DFT results

At the hybrid DFT (HSE06) level, BiScO<sub>4</sub> (Cmmm) shows a volume of 12.7 Å³/atom.
At the PET-MAD-S 1.6+D3(BJ) (machine-learned potential) level, Na<sub>3</sub>K<sub>2</sub>Br<sub>5</sub> (C2/m) (remark: without LO-TO splitting) shows a highest zone-center phonon of 209 cm-1.
At the EAM (force field) level, Pt3Co7 (Amm2) shows a bulk modulus of 199 GPa.
According to hybrid DFT (HSE06), Ni<sub>2</sub>Pd<sub>2</sub>Co<sub>3</sub>Mn (P-4m2) has a magnetic moment of 1.48 μB/atom.
According to DFT (r2SCAN), Zn<sub>2</sub>NiIr<sub>2</sub>OsTa<sub>2</sub> (C222) (15 GPa) has a lattice constant a of 5.730 Å, a lattice constant b of 17.12 Å, a lattice constant c of 6.733 Å, a density of 16.99 g/cm³, a mean distance to the nearest neighbour of 2.608 Å and a shortest distance from Zn to its first shell of neighbours of 2.591 Å.
According to DFT (r2SCAN), Al<sub>3</sub>Ti<sub>4</sub> (P6/mmm) has a volume of 16.2 Å³/atom.
At the rev-vdW-DF2+U level, CdCu<sub>2</sub>SiS<sub>3</sub>Se (Cm) shows a calculated band gap of 1.37 eV.
According to HISS, VNa<sub>2</sub>S<sub>2</sub>F (C2/m) (sheared by +3.38% between the [010] and [100] axes) (remark: doubtful: the result may have an error that comes from the set-up or the analysis) has a largest spin moment on one atom of 1.849 μB.
According to HSE03, Fe<sub>6</sub>CAs<sub>2</sub> (P-31m) (10 GPa) has a magnetic moment of 1.73 μB/atom.
When unstrained UCoGa5 (P4/mmm) is measured, the volume is 17.24 Å³/atom (diffraction). At the TM level, UCoGa5 (P4/mmm) (+1% biaxial strain in the (001) plane) shows a volume of 16.6 Å³/atom.
According to r²SCAN+D3(BJ), Si<sub>2</sub>H<sub>6</sub>O<sub>2</sub>S (Cmcm) has a calculated band gap of 3.75 eV.
In the lab, WSe2 (P63/mmc) at ambient pressure shows a volume of 20.15 Å³/atom (diffraction). According to PET-OMAD-S+D3(BJ) (machine-learned potential), tungsten diselenide (WSe<sub>2</sub>) (P-6m2) (8 GPa) has a volume of 18.6 Å³/atom.
According to DFT-PBEsol, Mn<sub>4</sub>WTi<sub>5</sub> (P4/mmm) (12 GPa) has a density of states within about 0.2 eV of the Fermi level of 1.049 states/eV per atom.
According to PET-OMat-S+D3(BJ) (machine-learned potential), C<sub>6</sub>H<sub>2</sub>Cl<sub>2</sub>O<sub>4</sub> (P2<sub>1</sub>/c) (1.5 GPa) (remark: without LO-TO splitting) has a highest zone-center phonon of 2853 cm-1.
At the DFT-PBEsol level, YLaAsSb (R3m) shows a density of states within about 0.2 eV of the Fermi level of 0.159 states/eV per atom, a mean Fermi velocity of 5.761 10⁵ m/s, a shear modulus (Hill average) of 38.52 GPa, a Young's modulus (Hill average) of 97.27 GPa, an elastic constant C11 of 114.7 GPa and an elastic constant C12 of 35.97 GPa.
According to SCAN, HfCaN<sub>2</sub> (P4/nmm) (remark: doubtful: it includes the strain energy of another functional's geometry) has a formation energy of -1.61 eV/atom.
At the DFT-PBEsol level, D022 Pd<sub>3</sub>Ta (I4/mmm) (5 GPa) shows a density of states within about 0.2 eV of the Fermi level of 0.348 states/eV per atom and a mean Fermi velocity of 5.387 10⁵ m/s.
At the hybrid DFT (HSE06) level, Co<sub>2</sub>Ni<sub>3</sub> (Cmmm) (constrained to the Rh<sub>3</sub>Co<sub>2</sub> lattice) (remark: doubtful: the cell isn't fully relaxed) shows a density of states within about 0.2 eV of the Fermi level of 0.317 states/eV per atom, a spin polarisation near the Fermi level of -31.67 % and a largest spin moment on one atom of 2.220 μB.
At the r²SCAN+rVV10+SOC level, ZnCd<sub>3</sub>Se<sub>3</sub>Te (Pm) (remark: doubtful: it includes the strain energy of another functional's geometry) shows a formation energy of -0.68 eV/atom.
According to BEEF-vdW, Ga<sub>2</sub>Ag<sub>2</sub>Eu (I4/mmm) has a density of states within about 0.2 eV of the Fermi level of 1.030 states/eV per atom, a spin polarisation near the Fermi level of 38.66 % and a largest spin moment on one atom of 6.619 μB.
At the DFT (r2SCAN) level, MgBH5 (C2/c) shows a formation energy of -0.19 eV/atom.
At the TASK level, BiAuCs<sub>2</sub> (Cmcm) shows an electron effective mass of 0.71 m_e.
At the BEEF-vdW level, Bi<sub>8</sub>AuPt<sub>3</sub> (R-3) (constrained to the Pt<sub>3</sub>AuSb<sub>8</sub> lattice) shows a density of states within about 0.4 eV of the Fermi level of 0.337 states/eV per atom.
According to PET-OMat-S (machine-learned potential), Fe5Ir4 (I4/mmm) (+3.6% shear strain between [110] and [001]) (remark: not the ground state) has an energy relative to the unstrained cell of 6.863 meV/atom and a shear stress of 4.689 GPa.